Simulation summary

scandium(III) phosphate (P2$_{1}$/c, no. 14); r²SCAN; hole effective mass (harmonic mean over directions): 1.182 m₀
Li2ZnSnSe2Te2 (C2); GGA-PBEsol; compression modulus: 33 GPa
ZnPbBr$_{2}$I$_{2}$ (C2/m, no. 12); DD-PBE0; calculated direct band gap: 3.623 eV
Sn$_{7}$S$_{5}$Se$_{2}$ (R-3m, no. 166), at the lattice parameters of Pb$_{7}$S$_{5}$Se$_{2}$; r²SCAN (remark: without LO-TO splitting); top zone-centre optical mode: 205 cm-1
GeSi2C3 (Cm), -1% biaxial strain in the (001) plane; GGA-PBEsol; a-axis lattice constant: 10.33 Å; lattice constant b: 3.098 Å; cell parameter along the c axis: 4.590 Å; crystallographic density D$_{x}$: 4.119 g/cm3; avg. NN distance r$_{NN}$: 1.751 Å; shortest bond length from Si to its first coordination sphere: 1.894 Å
Al$_{2}$AuNb (P4/mmm, no. 123); GGA-PBEsol; Debye temperature from elastic wave velocities: 373.1 K
InAgMgTe$_{3}$ (Cm, no. 8); SCAN (remark: doubtful); hole effective mass (harmonic mean over directions): 0.616 m₀
Ta$_{2}$SrS$_{5}$O (Cm, no. 8); HSE (remark: doubtful); hole effective mass (harmonic mean over directions): 0.740 m₀
Cu$_{2}$LaMg (Fm-3m, no. 225), (111) in-plane biaxial strain of +3.6%, no out-of-plane cell relaxation; HSE12s; lowest zone-centre optic mode frequency (negative when imaginary): 53.51 cm-1
YNbN2 (R-3m); GGA-PBEsol; Debye temperature from elastic wave velocities: 659.7 K
TiTaMo2 (Fm-3m); PET-OMAD-S (machine-learned potential); volume per atom: 15.8 A^3/atom
ordered Hf$_{3}$Te$_{0.5}$Se$_{1.5}$ (Amm2, no. 38); r2SCAN+D3(BJ); volume per atom: 22.1 A^3/atom
In$_{4}$ScLuS$_{8}$ (C2/m, no. 12), (010) biaxial strain, ε = -3%; r²SCAN; average DOS within approximately ±0.4 eV of the Fermi level: 0.379 states/eV per atom; energy difference ΔE with respect to the unstrained lattice: 9.601 meV atom⁻¹; avg. in-plane stress (+ = tension): -1.899 GPa
CuIn2PSe2 (I-4m2), at 2 GPa; WC; lowest zone-centre optic mode frequency (negative when imaginary): 37.53 cm-1
anatase TiO2 (I41/amd), +1.5% shear strain between [001] and [100]; GGA-PBEsol (remark: doubtful: the differences between the cells may be largely numerical noise or rounding); lowest zone-centre optic mode frequency (negative when imaginary): 134.9 cm-1
NaTlZnS2 (C2/m); r²SCAN; calculated band-gap energy: 1.65 eV
BaLi$_{2}$Te$_{2}$ (P-3m1, no. 164); r2SCAN+D3(BJ); hole effective mass (harmonic mean over directions): 0.465 m₀
NiAs-type SnPt, (11-20) biaxial strain, ε = +0.8%; PET-OMAD-S (machine-learned potential); volume per atom: 20.1 A^3/atom; vs expt.: unstrained SnPt (P63/mmc): volume = 19.81 Å³/atom (diffraction)
Al2Si (P4/nmm); HSE; average DOS within approximately ±0.2 eV of the Fermi level: 0.354 states/eV per atom
27R-SiC (R3m); MEAM (force field); lowest zone-centre optic mode frequency (negative when imaginary): 82.15 cm-1
Co2FeAl (Fm-3m), +1.5% uniaxial strain along [111]; PBEsol+DMFT; largest screened d-shell local moment in the paramagnetic phase: 2.572 μB; maximum instantaneous local moment of a d shell: 2.782 μB
NaAg3TiS4 (P-43m); GGA-PBEsol (remark: without LO-TO splitting); top zone-centre optical mode: 389 cm-1
HgPb$_{3}$Te$_{4}$ (R3m, no. 160), at the lattice parameters of Cd$_{3}$HgTe$_{4}$; AM05 (remark: doubtful); average DOS within approximately ±0.2 eV of the Fermi level: 0.302 states/eV per atom
ScFBrI (R3m, no. 160); rVV10; volume per atom: 23.6 A^3/atom
Al$_{3}$PtCa (I4mm, no. 107); r²SCAN; crystallographic density D$_{x}$: 5.357 g/cm3; avg. NN distance r$_{NN}$: 2.624 Å; a-axis lattice constant: 4.213 Å; cell parameter along the c axis: 11.04 Å; avg. NN distance at the Ca site (16 neighbors): 3.348 Å
distrontium stannate (Cmce, no. 64); MACE-MPA-0+D3(BJ) (machine-learned potential) (remark: without LO-TO splitting); top zone-centre optical mode: 736 cm-1
Ti3FeRh2 (P4/mmm); GGA-PBEsol; average DOS within approximately ±0.4 eV of the Fermi level: 0.933 states/eV per atom
TiScNO$_{2}$ (I2$_{1}$2$_{1}$2$_{1}$, no. 24); GGA-PBEsol (remark: without LO-TO splitting); top zone-centre optical mode: 864 cm-1
InRhIrTa (I-4m2, no. 119); MACE-MPA-0 (machine-learned potential); volume per atom: 16.3 A^3/atom
ScAgZnAl (F-43m); r²SCAN; volume per atom: 16.9 A^3/atom
ScLuSi (I4/mmm, no. 139); MACE-MPA-0 (machine-learned potential); c$_{44}$: 44.30 GPa; isotropic Poisson ratio (VRH): 0.232; isotropic aggregate V$_{P}$: 4.713 km/s; v$_{t}$ (polycrystal): 2.785 km/s; Debye temperature from elastic wave velocities: 328.3 K
Al$_{2}$AgLiS$_{4}$ (I-4, no. 82), at the lattice parameters of LiAgAl$_{2}$Se$_{4}$; HSEsol; calculated band-gap energy: 3.31 eV